At the PET-MAD-S 1.6 (machine-learned potential) level, Li4GaBSb2 (R-3m, #166) (at 1.5 GPa) shows a V/N of 16.6 Å3/atom. According to PBE+D3, hexagonal close-packed Li has a lowest zone-center optical phonon frequency (negative if imaginary) of 126.4 cm^-1. At the LDA (VWN) level, SrHfO3 (R3m) (on the lattice of SrTiO3) shows a hole effective mass (harmonic mean over directions) of 0.736 m0. At the PET-OMAD-S (machine-learned potential) level, Zr3CN2 (P-3m1) shows a bulk elastic modulus of 229 GPa. According to EAM (force field), W7Co (C2/m) (remark: not the ground state) has a lowest zone-center optical phonon frequency (negative if imaginary) of 108.3 cm^-1. At the RPBE level, PbSiCSn (P3m1, #156) shows a formation energy of 0.69 eV per atom. According to PET-OMat-S (machine-learned potential), MoCo8Ni intermetallic (P3m1, #156) has a lowest zone-center optical phonon frequency (negative if imaginary) of 46.63 cm^-1. Experimentally, YSb (Fm-3m) at ambient pressure has a volume of 29.28 Å³/atom (diffraction). At the MACE-MPA-0 (machine-learned potential) level, rock-salt YSb (Fm-3m) (at 1.5 GPa) shows a V/N of 29.3 Å3/atom. According to DFT-PBEsol, titanium niobium silicide (TiNbSi4) (Amm2, #38) has a crystallographic density D_x of 4.909 g/cm³, an average distance from each atom to its closest neighbor of 2.502 angstrom, a lattice parameter a of 3.575 angstrom, a b of 3.523 angstrom, a unit-cell parameter c of 13.60 angstrom and a mean distance between the niobium site and the 10 closest atoms of 2.698 angstrom. At the DFT (LDA) level, Mg3PAs (Pmm2, #25) ((010)-plane biaxial strain: +3%, cell clamped out of plane) shows an energy difference ΔE with respect to the unstrained lattice of 14.93 meV/atom and a mean in-plane normal stress in the tension-positive convention of 3.308 GPa. At the AM05 level, zirconium titanium vanadium silicide (ZrTiVSi3) (Amm2, #38) (+2.25% shear, axes [001] and [010]) shows a N(E) within ~0.2 eV of E_F of 0.480 states/eV per atom, an energy difference ΔE with respect to the unstrained lattice of 2.826 meV/atom and a shearing stress of 2.650 GPa. At the DFT-PBE level, a sheet of ZnGeCl6 shows an average distance from each atom to its closest neighbor of 2.354 angstrom, a height difference Δz between the highest and lowest atoms of 2.723 angstrom, a lattice parameter a of 6.192 angstrom and a mean distance between the chlorine site and the 2 closest atoms of 2.408 angstrom. According to AM05, Zn3STe2 (C222) (+2.4% biaxial strain in the (001) plane) has a hole effective mass (harmonic mean over directions) of 0.222 m0, an energy difference ΔE with respect to the unstrained lattice of 6.124 meV/atom and a mean in-plane normal stress in the tension-positive convention of 1.638 GPa. At the DFT-PBE level, ordered Ga0.5Sc0.5N (P3m1, #156) (with the lattice vectors of GaAlN2) (remark: without LO-TO splitting) shows a highest Γ-point phonon frequency of 738 cm^-1. According to LAK, bismuth tin oxide (Bi2Sn2O7) (Fd-3m, #227) (with the lattice vectors of Bi2Ru2O7) has a hole effective mass (harmonic mean over directions) of 3.165 m0. At the DFT-PBE level, ScAlN2 (C2/m) (+1.6% biaxial strain in the (010) plane, other dimensions held) shows a calculated E_gap of 0.81 eV. At the MACE-MPA-0 (machine-learned potential) level, magnesium cadmium copper oxide (MgCdCu2O4) (Pm, #6) (remark: without LO-TO splitting) shows a highest Γ-point phonon frequency of 500 cm^-1. According to r2SCAN+rVV10, Mo2Re2SSe7 (P3m1) (at 4 GPa) has a N(E) within ~0.4 eV of E_F of 0.532 states/eV per atom. At the DFT-PBE level, Sc4Se3Te3 (P2/m) (remark: doubtful: the gap is so narrow that the bands may be inverted) shows a hole effective mass (harmonic mean over directions) of 0.234 m0. At the DFT-HSE06 level, hafnium tin oxide (HfSnO4) (P2_12_12, #18) (remark: doubtful: the cells may differ in a second way, such as a distortion that only some of them made, so their differences needn't come from the stated change) shows a calculated E_gap of 4.82 eV. At the DFT-PBEsol level, ZrMnAu intermetallic (C2/m, #12) ((010) biaxial strain, ε = -2%) shows a longest Au–X distance (X = first-shell neighbor) of 3.137 angstrom and a strain along the (010) plane normal of 3.493 %. At the DFT-PBE level, Mn4CoPtNi2 intermetallic (P4mm, #99) shows a V/N of 13.0 Å3/atom. Experimentally, MnTe (P63/mmc) has an ordered moment of 4.62 μB (for Mn, at 2 K, by neutron diffraction, on a single crystal). According to PBE+rVV10L, manganese telluride (MnTe) (P6_3/mmc, #194) ((11-20)-plane biaxial strain: +1.5%, cell clamped out of plane) has an average v_F of 3.403 10⁵ m/s and a max. atomic spin moment m_s of 3.794 Bohr magnetons. According to r2SCAN+D3(BJ), GaAl2PN4 (Pmm2, #25) has a N(E) within ~0.2 eV of E_F of 0.110 states/eV per atom.